Calculated properties

At the DFT-r2SCAN level, clinoenstatite-type MgGeO3 shows a linear thermal expansion coefficient αa at 300 K of 9.2 10⁻⁶/K, a linear thermal expansion coefficient αb at 300 K of 10.5 10⁻⁶/K and an axial thermal expansivity αc at 300 K of 5.9 10⁻⁶/K. Experiment gives MgGeO3 (R-3) a linear thermal expansion coefficient of 6.84 10⁻⁶/K (in the basal plane, 315 K, X-ray powder diffraction) and a linear thermal expansion coefficient of 7.77 10⁻⁶/K (333 K, X-ray powder diffraction).

At the r2SCAN+rVV10 level, Ca2Ga2Se2S3 (P-3m1, no. 164) shows an rms displacement of S along c at 298 K of 0.098 Å and a root-mean-square displacement of sulfur perpendicular to the c axis at 298 K of 0.105 Å.

At the r2SCAN + spin-orbit coupling level, Ag2ZnSnTeS3 (Cm, no. 8) (remark: The undoped crystal's own electrons and holes change the coefficient by 10 μV/K or more up to 10¹⁹ per cm³ at 600 K and up to 10²⁰ at 900 K, and the second set's often at heavier doping and lower temperature too. Those values, of which some even have their sign reversed, hang on the gap, and on giving electrons and holes the same relaxation time. r2SCAN usually makes a gap too narrow. HSE06 gives these bands a gap of 0.89 eV) shows an undoped conductivity σ divided by scattering time τ at 300 K of 0.0027 ×10¹⁸ per Ω m s, an undoped conductivity σ divided by scattering time τ at 600 K of 0.22 ×10¹⁸ per Ω m s and an undoped conductivity σ divided by scattering time τ at 900 K of 1.1 ×10¹⁸ per Ω m s.

At the DFT-r2SCAN level, Aurivillius Bi2NbO5F (Pca21, no. 29) shows an optical permittivity ε_opt of 5.53, a vibrational part of the static dielectric constant of 87.2, an optical refractive index of 2.35, an optical anisotropy Δn of 0.201, a below-gap reflectance of 0.163 and an electronic part of the polarisability (αel) of 17.6 Å³ per formula unit.